Simulation summary

Task: estimate the r2SCAN+U shifted to the HSE06 gap result for Bi12CoO20 [I23].
Answer: coefficient of direct absorption for 589 nm light 0.00 per μm and theoretical maximum power conversion efficiency of a 0.5 μm thick solar cell from direct absorption 15.2 %

Task: estimate the DFT-r2SCAN result for ZnAg₂Sc [I4̄m2].
Answer: Sc 3d orbital occupancy per atom 2.1, band center ε_3d − EF of occupied Sc states -1.96 eV, Ag 4d orbital occupancy per atom 9.8, band center ε_4d − EF of occupied Ag states -5.24 eV, Zn 3d orbital occupancy per atom 10 and band center ε_3d − EF of occupied Zn states -7.56 eV

Task: estimate the DFT-r2SCAN result for Co3B [I-4].
Answer: on-site magnetic moment m_B -0.10 μ_B

When Sr3GeO (Pnma) is measured, the volume is 25.73 Å³/atom (diffraction).
Task: estimate the r2SCAN+rVV10 result for Sr3GeO [Imma].
Answer: cell volume per atom 25 Å^3/atom

Task: estimate the DFT-r2SCAN result for CuFeZr₂ [P4/mmm].
Answer: bare intraband plasma frequency ħω_p 4.92 eV, unscreened plasma energy (minimum over polarisation directions) 4.74 eV, lowest bulk plasmon energy 15.00 eV, solar-weighted absorptance of an optically thick sample 42 %, fraction of daylight transmitted by a 10-nm-thick film 25 % and width of the photon-energy range with hyperbolic dispersion 0.00 eV

Q: What does r2SCAN with spin–orbit coupling give for Ga₄BaO₇ [C2/c]?
A: The spin splitting of the valence band is 0.00 meV, the spin-splitting coefficient αVB is 0.00 eV Å, the spin-orbit-induced spin splitting in the conduction band is 0.00 meV and the spin-splitting strength α in the conduction band is 0.00 eV Å.

Task: estimate the DFT-r2SCAN result for Pd8Bi [I4/mmm].
Answer: L* 84, a* value 0.00, yellowness (b*) 4 and C* 4

Task: estimate the DFT-r2SCAN result for Al₅Zn [Cmmm].
Answer: distance between nearest aluminum atoms 2.80 angstrom and Zn–Al nearest-neighbor distance 2.80 angstrom

Task: estimate the r2SCAN+rVV10 result for InAuSe₂ [C2].
Answer: formation energy -0.4 eV/atom

Q: What does DFT-r2SCAN give for CsRb2OsO4 [I-4m2]?
A: The energy separation to the next valence band of the same spin is 1.58 eV.

Task: estimate the DFT-r2SCAN result for strontium hafnium sulfide [Pmc2₁].
Answer: Hf 5d orbital occupancy per atom 2.7, S 3p orbital occupancy per atom 4.9 and S 3p-band center vs. VBM (occupied states) -2.27 eV

Task: estimate the r2SCAN+U result for CoMoO3(SeO3)·H2O [P-1].
Answer: bulk modulus K 60 GPa

Q: What does DFT-r2SCAN give for Ga₃Rh₄ScLa₂ [P4̄m2]?
A: The imaginary part of the dielectric constant due to interband transitions at 0.5 eV is 64, the imaginary part of the dielectric constant due to interband transitions at 0.75 eV is 26, the imaginary part of the dielectric constant due to interband transitions at 1 eV is 29, the imaginary part of the dielectric constant due to interband transitions at 1.25 eV is 27, the imaginary part of the dielectric constant due to interband transitions at 1.5 eV is 24 and the imaginary part of the dielectric constant due to interband transitions at 2 eV is 18.

Q: What does DFT-r2SCAN give for Fe₅Nb₂GeB₂ [P4/mbm]?
A: The Nb 4d orbital occupancy per atom is 4.2, the band center ε_4d − EF of occupied Nb states is -3.01 eV, the Fe 3d orbital occupancy per atom is 6.9, the band center ε_3d − EF of occupied Fe states is -2.20 eV, the Ge 4s orbital occupancy per atom is 1.4 and the band center ε_4s − EF of occupied Ge states is -9.91 eV.

Q: What does DFT-r2SCAN give for CaLa2Rh9 [R-3m]?
A: The mean Bader basin volume V_Bader of Ca is 12.9 Å³, the mean Bader basin volume V_Bader of La is 19.8 Å³ and the mean Bader basin volume V_Bader of Rh is 18.0 Å³.

Task: estimate the r2SCAN+U shifted to the HSE06 gap result for MgVO2 [R-3m].
Answer: index of refraction at 589 nm for light polarized perpendicular to the c-axis 2.10 and index of refraction along c at a wavelength of 589 nm 1.96

Task: estimate the DFT-r2SCAN result for SrMgAuGa2 [Imm2].
Answer: reflectivity (450 nm) 60 %, reflectivity (550 nm) 63 %, reflectivity (633 nm) 53 % and reflectivity (650 nm) 51 %

Q: What does DFT-r2SCAN give for Ni₈Cr [I4/mmm]?
A: The shear modulus μ is 105 GPa, the Young's modulus of elasticity is 267 GPa, the Poisson's ratio is 0.27, the theoretical density is 8.96 g/cm3, the K is 198 GPa and the universal anisotropy is 1.0.

Q: What does DFT-r2SCAN give for UPaNa₂O₆ [P2₁/c]?
A: The electron DOS mass mde is 6.9 m_e, the effective DOS Nc (T = 300 K) is 4.5e+20 cm⁻³, the separation between the lowest conduction band and the next one of the same spin is 0.00 eV, the exchange splitting between the conduction band minima of the two spin channels is 0.07 eV, the effective hole mass for density of states calculations is 33 m_e and the hole effective density of states (Nv) at 300 K is 4.8e+21 cm⁻³.

Task: estimate the DFT-r2SCAN result for SnAlCu₆ [Pmm2].
Answer: shear modulus μ 52.1 GPa, Young's modulus of elasticity 139 GPa, Poisson's ratio 0.33, theoretical density 8.38 g/cm3, K 137 GPa and universal anisotropy 0.24

Q: What does r2SCAN+U give for Mo₈Sr₇BaO₂₄ [P2]?
A: The average electron effective mass is 1.50 m_e.

Q: What does DFT-r2SCAN give for K2BaNb2O7 [I4/mmm]?
A: The average electron effective mass is 0.48 m_e.

Q: What does DFT-r2SCAN give for AuTi₆As₂ [P6̄2m]?
A: The mean Bader basin volume V_Bader of Ti is 12.2 Å³, the mean Bader basin volume V_Bader of Au is 26.8 Å³ and the mean Bader basin volume V_Bader of As is 24.4 Å³.

Q: What does r2SCAN+rVV10 give for C₁₈H₁₆FNO [P2₁]?
A: The mean Bader basin volume V_Bader of C is 10.1 Å³, the mean Bader basin volume V_Bader of H is 6.6 Å³, the mean Bader basin volume V_Bader of O is 12.4 Å³, the mean Bader basin volume V_Bader of N is 11.4 Å³ and the mean Bader basin volume V_Bader of F is 16.5 Å³.